cubic lithium iodide was studied in DFT-PBEsol, where its aggregate shear modulus equals 14.9 GPa, its Young's modulus (isotropic average) equals 36.7 GPa, its ν (polycrystalline) equals 0.229, its C$_{11}$ equals 42.3 GPa, its C$_{12}$ equals 12.7 GPa and its C$_{13}$ equals 12.7 GPa. Measurements on it find a shear modulus of 10.89 GPa (NaCl structure, polycrystal, 298 K, Voigt-Reuss-Hill average of single-crystal constants, from single-crystal elastic constants), a Young's modulus of 27.45 GPa (NaCl structure, polycrystal, 298 K, Voigt-Reuss-Hill average of single-crystal constants, from single-crystal elastic constants), a Poisson's ratio of 0.264 (single crystal, 300 K), a C11 of 28.5 GPa (300 K) and a C12 of 14 GPa (rock salt, single crystal).
rock-salt nickel oxide was studied in r²SCAN, with HSE06's ε∞, where its static ε$_r$ equals 12.3. In experiments on NiO (Fm-3m), the static permittivity is 11.9 (single crystal, 298 K, dielectric measurement).
Within optB88-vdW, cubic Laves phase ScIr$_2$ is found to have an atomic volume of 16.9 A^3/atom. When it is measured, the volume is 16.53 Å³/atom (diffraction).
Within BLYP, hydroxyl topaz (Al$_2$SiO$_4$(OH)$_2$) (Pnma) is found to have a formation enthalpy of -2.45 eV/atom.
bcc molybdenum was studied in B3LYP, where its C$_{33}$ equals 481 GPa, its C$_{44}$ equals 95.6 GPa and its C$_{66}$ equals 95.6 GPa. As measured, it has a C44 of 109 GPa (bcc, single crystal).
Ti$_2$AlC MAX phase was studied in DFT (LDA), where its C$_{33}$ equals 294 GPa, its C$_{44}$ equals 119 GPa and its C$_{66}$ equals 131 GPa.
δ-niobium nitride was studied in rVV10, where its atomic volume equals 11.1 A^3/atom. In experiments on it, the volume is 10.50 Å³/atom (diffraction).
FePS$_3$ (iron phosphorus trisulfide) (C2/m) was studied in optB88-vdW, where its net magnetization equals 0.00 Bohr magnetons per atom.
Within DFT-PBE, NaBO$_2$ (sodium metaborate) (R$\bar{3}$c) is found to have an atomic volume of 11.4 A^3/atom. In experiments on NaBO2 (R-3c), the volume is 11.08 Å³/atom (diffraction).
Within r²SCAN with its own U and V, red bronze KMo$_3$O$_9$ (C2/m) (on the r2SCAN+U structure) is found to have a m$_{spin}$(Mo) of 0.22 μB.
Within G₀W₀@r²SCAN, α-FeP4 (P21/c) (on the r2SCAN structure) is found to have a calculated E$_g$^dir of 1.37 eV. Experimentally, it has a band gap of 0.32 eV (monoclinic, 300 K, thermal gap, twice the resistivity activation energy, resistivity vs temperature).
TiAu$_2$ (I4/mmm) was studied in SCAN, where its formation enthalpy equals -0.65 eV/atom.
Within DFT-HSE06, Nb3Se5Cl7 (P21/m) (remark: it relaxed far from the starting structure) is found to have a calculated E$_g$^dir of 2.26 eV. Experiment gives it a band gap of 1.49 eV (monoclinic, 300 K).
orthorhombic CsPbBr3 (Pnma) was studied in optB88-vdW (remark: it relaxed far from the starting structure), where its aggregate shear modulus equals 6.55 GPa, its Young's modulus (isotropic average) equals 17.5 GPa, its ν (polycrystalline) equals 0.336, its C$_{11}$ equals 31.4 GPa, its C$_{12}$ equals 13.6 GPa and its C$_{13}$ equals 17.5 GPa. As measured, CsPbBr3 (Pnma) has a Young's modulus of 15.8 GPa.
tetragonal zinc phosphide was studied in DFT-r2SCAN, where its sound velocity, longitudinal equals 5.19 km s⁻¹, its transverse sound velocity equals 2.90 km s⁻¹ and its T$_{Debye}$ equals 363 K. Measurements on it find a longitudinal speed of sound of 5290 m/s (polycrystal, ultrasonic), a transverse speed of sound of 2501 m/s (polycrystal, ultrasonic) and a Debye temperature of 369 K (tetragonal, 160 K).
fcc aluminum was studied in revPBE, where its sound velocity, longitudinal equals 6.57 km s⁻¹, its transverse sound velocity equals 3.31 km s⁻¹ and its T$_{Debye}$ equals 432 K. Experimentally, Al (Fm-3m) has a longitudinal speed of sound of 6.4 km/s (plate (bulk) velocity), a transverse speed of sound of 3040 m/s (298 K, rolled) and a Debye temperature of 428 K (low-temperature value).
Within BEEF-vdW, LiF (Fm-3m) is found to have a formation enthalpy of -3.07 eV/atom. Experimentally, LiF (Fm-3m) has a formation enthalpy of -612.1 kJ/mol (cubic, 298 K).
cubic Laves phase ScCo$_2$ was studied in DFT-PBEsol, where its net magnetization equals 0.00 Bohr magnetons per atom.
Within DFT-PBEsol, Na$_2$Zn$_3$(SeO$_3$)$_4$ (C2/c) is found to have a formation enthalpy of -1.24 eV/atom.
Within r²SCAN0, K$_4$Nb$_2$S$_{11}$ (Pca2$_1$) (on the r2SCAN+rVV10 structure) is found to have a calculated E$_g$^dir of 3.18 eV.
c-boron nitride was studied in r²SCANh, where its high-frequency relative permittivity equals 4.39. Measurements on it find an electronic permittivity of 4.5 (zincblende).
L12 TmPt$_3$ was studied in BLYP, where its cell length a equals 4.171 Å. In the lab, it shows a = 4.042 Å (ordered Cu3Au type).
Within HSEsol, MnGeAs2 (I-42d) is found to have a cell length a of 5.818 Å and a c lattice constant of 10.980 Å.
PrScO3 (Pnma) (on the r2SCAN structure) was studied in r²SCANh (remark: 4f levels left out), where its calculated E$_g$^dir equals 5.81 eV. When it is measured, the band gap is 4.74 eV.
Within mBJ, Tl$_3$AsSe$_3$ (thallium arsenic selenide) (R3m) (on the r2SCAN+rVV10 structure) is found to have a calculated E$_g$^dir of 1.03 eV. Experiment gives it a band gap of 1.3 eV.
Within revPBE+D3, TbMnO$_3$ (terbium manganite) (Pnma) is found to have a formation enthalpy of -2.64 eV/atom.
Within vdW-DF3-opt2, MoBr$_3$ (molybdenum tribromide) (Pmmn) is found to have an atomic volume of 27.8 A^3/atom. When it is measured, the volume is 28.53 Å³/atom (diffraction).
Within RPBE, pyrophanite (manganese titanate) (R$\bar{3}$) (remark: without LO-TO splitting) is found to have a highest-frequency Γ mode without LO–TO splitting of 622 cm^-1. Measurements on it find a highest zone-centre phonon of 684 cm⁻¹ (ilmenite, ceramic, 300 K, Raman spectroscopy).
Within DFT-PBEsol, Ruddlesden–Popper Sr$_3$Ti$_2$O$_7$ (I4/mmm) is found to have a cell length a of 3.886 Å and a c lattice constant of 20.214 Å. When Sr3Ti2O7 (I4/mmm) is measured, a = 3.9, c = 20.4 Å (Ruddlesden-Popper).
Within revTPSS, Ni2ZrAl (Fm-3m) is found to have a m$_{spin}$(Ni) of 0.00 μB.
chalcanthite (CuSO$_4$·5H$_2$O) (on the r2SCAN+rVV10 structure) was studied in LC-ωPBE, where its calculated electronic band gap equals 9.97 eV.
Cs$_2$AgBiBr$_6$ (cesium silver bismuth bromide) (Fm$\bar{3}$m) was studied in DFT-PBEsol, where its incompressibility equals 27 GPa. Experiment gives it a bulk modulus of 27.3 GPa.